Calculated properties

AlGaO3 (space group R3m, rhombohedral) | MACE-MPA-0 (machine-learned potential) | volume per atom 9.8 Å³/atom
ZnMg5O6 (space group C2/m, monoclinic), O-site N (next to 6 Mg), site fraction 1/12 | PBEsol (remark: doubtful) | calculated largest energy gap near the Fermi level 2.485 eV
Al3NiPtTi(010) slab (space group Amm2, orthorhombic), slab thickness = 3.9 Å | r2SCAN | electron work function 4.28 eV
Al3In2P4As(100) slab (space group Imm2, orthorhombic), slab thickness = 8.0 Å | HSE06@PBE | calculated E_g (direct) 2.055 eV
hexagonal barium dichloride | MACE-MPA-0 (machine-learned potential) | volume per atom 30.4 Å³/atom [expt.: BaCl2 (Fm-3m): volume = 32.95 Å³/atom (diffraction)]
TiSiGe(001) slab (space group P2/c, monoclinic), slab thickness = 6.0 Å | PBEsol | surface energy per unit area 1.91 J/m^2
cuprite dicopper oxide(111) slab, slab thickness = 9.8 Å | r2SCAN | calculated bandgap 0.74 eV [expt.: bulk Cu2O (cuprite, Pn-3m): band gap = 2.1 eV]
In2TeSe (space group R3m), sheet, 2 layers | HSE06@PBE (remark: doubtful) | ionization potential (IP) 5.36 eV
Rh3Te2(100) slab (space group Cmcm, orthorhombic), slab thickness = 3.7 Å | PBE | electron work function 4.43 eV
GeBi2Te4 (space group R-3m) | LDA | volume per atom 31.0 Å³/atom [expt.: volume = 29.61 Å³/atom (diffraction)]
MoTaSe4 (space group Cm, monoclinic), freestanding sheet, 1 layer thick | r2SCAN | electronic DOS in a window of about ±0.2 eV centered on the Fermi energy 0.515 states/eV per atom
In5N2P2As(100) slab (space group I-4m2, tetragonal), slab thickness = 7.9 Å | LDA | calculated bandgap 0.00 eV
Cu2OSe (space group P-4m2, tetragonal), neutral native Se interstitial, 32-atom supercell, referenced to the pure elements | SevenNet-0 (machine-learned potential) | E_f 0.69 eV
Cu6AsPS8 (space group Pm, monoclinic) | PW91 (remark: doubtful: it includes the strain energy of another functional's geometry) | formation energy -0.25 eV per atom
hafnium silicon telluride (space group P4/nmm, tetragonal), Te-site Br, site fraction 1/8 | rev-vdW-DF2 | electronic DOS in a window of about ±0.4 eV centered on the Fermi energy 0.238 states/eV per atom
marcasite-type ruthenium diarsenide(010) slab (space group Pnnm, orthorhombic), slab thickness = 9.3 Å | PBEsol | mean nearest-neighbour distance 2.395 Å | z_max − z_min of the slab's atomic positions 7.949 Å | shortest interatomic distance 2.307 Å
GeSiO4 (space group P21), (001) surface, 14.3 Å film | HSE06@PBE | ionization potential (IP) 9.54 eV
β-trisilicon tetranitride(0001) slab (space group P63/m, hexagonal), slab thickness = 7.2 Å | LAK | ionization potential (IP) 5.94 eV
wurtzite indium(III) nitride (space group P63mc, hexagonal), N-site C, 25% C doping | PBE0 | calculated HOMO-LUMO gap 0.000 eV
stishovite (silicon dioxide) | HSE06@PBE | calculated bandgap 7.51 eV [expt.: optical gap = 8.75 eV (single crystal, 290 K, optical absorption threshold)]
Ge3Si3N8 (space group R3), In substituting for Si, 1 in 6 | PBEsol | lattice parameter a 9.553 Å | cell parameter along the c axis 5.832 Å | average distance from the dopant site to its 4 nearest neighbors 2.090 Å | change in cell volume per atom 4.420 %
Si2GeO6 (space group C2, monoclinic), neutral native Si interstitial, 36-atom supercell, referenced to the pure elements | PBEsol | E_f 1.90 eV
wurtzite AlP (space group P63mc) | rSCAN | calculated bandgap 2.28 eV [expt.: AlP (zincblende, F-43m): band gap = 2.45 eV (298 K, indirect)]
TiNbB2 (space group Amm2), neutral Ti vacancy, 28-atom cell | PBEsol (remark: doubtful: the average over energy may be far from the value at the Fermi level itself, and can even change the other way) | electronic DOS in a window of about ±0.4 eV centered on the Fermi energy 0.438 states/eV per atom